First-principles data

BaPbTiSnO6 (space group Pm) / DFT-PBE / theoretical band gap 2.1 eV
tetragonal WSi2 (space group I4/mmm) / DFT-PBE / volume 14 Å³/atom; vs measured: volume 13.48 Å³/atom (diffraction)
zinc(II) oxide(10-10) slab, 5.6 Å film / DFT-r2SCAN / ionization energy 6.0 eV; vs measured: ionisation energy 7.82 eV ((10-10) face)
IrPtO4 (space group Cmmm), (010) surface, 9.7 Å film / MACE-MPA-0 (machine-learned potential) / surface energy 1.1 J/m2
t-zirconium dioxide / DFT-PBE / bulk modulus 164 GPa; vs measured: ZrO2 (phase not stated): bulk modulus 212 GPa
HfSSe (space group P3m1), chlorine on the selenium site (site 1 of 4), 8.33% Cl / PBE+D3(BJ) (remark: doubtful) / net spin moment of the cell 0.500 μB / largest spin moment on one atom 0.080 μB
TiTaCN (space group R3m), S substituting for C, 1 in 7 / DFT-r2SCAN / substitution energy 1.6 eV
In8PSb7 (space group P1), neutral interstitial phosphorus, 32-atom cell, from the pure elements / PET-OMat-S (machine-learned potential) / defect formation energy 1.6 eV
InGaAsBi (space group R3m) / DFT-PBEsol / lowest optical phonon at the zone centre (negative if imaginary) 32.85 cm⁻¹
Fe4C (space group Pm-3m), oxygen on the carbon site, 25% O / DFT (LDA) (remark: doubtful) / mean distance from the doped site to its 6 nearest neighbours 1.839 Å / change in volume per atom 0.897 %
Ag2InAlSe4(100) slab (space group I-4), 9.0 Å film / DFT-PBEsol / surface energy 0.6 J/m2
LiAlO2 (space group P41212), (001) surface, 9.4 Å film / HSE06@PBE / theoretical smallest direct gap 5.528 eV